Calculated properties

| formula | symmetry | method | E$_{form}$ [eV atom⁻¹] | experiment |
|---|---|---|---|---|
| NaCl-type LiH | - | LDA | -0.55 | formation enthalpy = -90.5 kJ/mol (298.15 K) |
| Ba$_{3}$P$_{3}$O$_{10}$Cl | Pca2$_{1}$ | vdW-DF3-opt2 | -2.86 | - |
| 1T-ZrS2 | P-3m1 | GGA-PBEsol | -1.58 | formation enthalpy = -135.3 kcal/mol (298 K) |
| L12 Rh$_{3}$Hf | - | r²SCAN+D4 | -0.76 | - |
| inverse Heusler CoFe$_{2}$Si | F$\bar{4}$3m | GGA-PBE | -0.36 | - |
| cubic GaP | - | vdW-DF-cx | -0.40 | formation enthalpy = -101 kJ/mol |
| wolframite-type MoMgO$_{4}$ | - | B3LYP | -2.48 | MoMgO4 (C2/m): formation enthalpy = -329.9 kcal/mol, or -2.384 eV/atom (298 K) |
| Ni2TiIn | Fm-3m | vdW-DF2 | -0.25 | formation enthalpy = -114 kJ/mol (298 K, direct reaction calorimetry) |
| tetragonal PtS | - | r²SCAN | -0.55 | formation enthalpy = -82 kJ/mol (tetragonal) |
| zircon-type ScPO$_{4}$ | - | SCAN | -3.21 | - |
| Cr$_{3}$Si | Pm$\bar{3}$n | revPBE | -0.32 | formation enthalpy = -30 kcal/mol (298 K) |
| L10 PtFe | P4/mmm | RPBE | -0.26 | formation enthalpy = -45.9 kJ/mol (give or take 0.02) |